DFT results

Crystal, Symmetry, System, Functional, Remark, Volume per atom [Å^3/atom], observed
ordered PbS0.25Se0.5Te0.25, "Cmmm, #65", -, DFT (PBEsol), -, 28.9, -
AtI3N4Zr4, "Pmm2, #25", -, PET-MAD-S 1.6+D3(BJ) (machine-learned potential), -, 24.4, -
NaCrTe2, R-3m, -, DFT (PBEsol), -, 30.0, -
trigonal barium silicide, "P-3m1, #164", -, CHGNet 0.3.0 (machine-learned potential), -, 25.9, volume 25.20 Å³/atom (diffraction)
Co7Rh, "P-6m2, #187", -1.2% biaxial strain in the (11-20) plane, DFT (PBEsol), -, 10.7, -
L12 Cu3Pd, "Pm-3m, #221", -, MEAM (force field), -, 12.0, volume 12.56 Å³/atom (diffraction)
MgPtZr, "P-62m, #189", -, SevenNet-l3i5 (machine-learned potential), -, 19.2, -
AlGa6Mg, "P4/mmm, #123", at 10 GPa, PET-OMat-S (machine-learned potential), -, 16.0, -
carbon dioxide (CO2), "P4_2/mnm, #136", -, r2SCAN+D4, -, 14.0, "CO2 (Pa-3): volume 14.82 Å³/atom (150 K, diffraction)"
O5Pr2S2Zr2, "I4/mmm, #139", -1.5% biaxial strain in the (001) plane, PET-OMat-S (machine-learned potential), -, 17.6, -
Au4Ti, "I4/m, #87", +1.5% uniaxial strain along [110], HSE06 hybrid DFT, -, 16.9, -
C2Cl4N3P, "Cmcm, #63", +1.5% biaxial strain in the (010) plane, rVV10, -, 19.4, -
4Hc-tantalum(IV) selenide, -, -, r2SCAN+D3(BJ), -, 22.1, volume 21.75 Å³/atom (diffraction)
Al5CuNi2, "Imm2, #44", -, DFT-LDA, -, 12.7, -
AuCoInSb, "Pmn2_1, #31", -, r2SCAN meta-GGA, -, 19.7, -
ordered Ga0.375Al0.625As, "Cm, #8", +0.75% uniaxial strain along [001], DFT (PBEsol), -, 22.9, -
FeIr3, "P6_3/mmc, #194", -, PET-OMat-S (machine-learned potential), not the ground state, 13.9, -
NbV5, "P-3m1, #164", -2% uniaxial strain along [0001], MACE-MPA-0 (machine-learned potential), -, 14.1, -
HIMnO, "Pmc2_1, #26", -3% biaxial strain in the (010) plane, DFT (PBEsol), -, 15.3, -
At2Cl2Cs2Sn, "I4/mmm, #139", at 1 GPa, HSE06 hybrid DFT, -, 42.2, -
Ta4V3CrFe4, P2/m, -, PET-OMat-S (machine-learned potential), -, 13.8, -
In2GeO2, I4/mmm, -, r2SCAN meta-GGA, -, 16.4, -
Ta3Ir2PdGaAlIn, Pm, +1.5% uniaxial strain along [001], DFT (PBEsol), -, 16.0, -
Ca2IrNi3P4, P-4m2, at 4 GPa, HSE06 hybrid DFT, doubtful: the cell isn't fully relaxed, 14.2, -
cubic dimagnesium germanide, -, -, SevenNet-l3i5+D3(BJ) (machine-learned potential), -, 21.2, -
ordered Hf0.5Zr0.5WSi, "Amm2, #38", -, r2SCAN meta-GGA, -, 16.8, -
Al4CoCuRh2, "R-3m, #166", -, PET-OMat-S (machine-learned potential), -, 13.1, -
yttrium monoselenide (YSe), "F-43m, #216", -, SCAN, -, 32.2, YSe (Fm-3m): volume 23.19 Å³/atom (diffraction)
AlNaO6PbSn, "R3, #146", -, DFT (PBEsol), -, 11.9, -
Ba2SiO2S2, P21/m, -, DFT (PBEsol), -, 21.3, -
Cr4NbW, "Pmma, #51", -, PET-OMat-S (machine-learned potential), -, 13.5, -
P6Sc8Zr, "R-3, #148", at 1.5 GPa, DFT (PBEsol), -, 19.4, -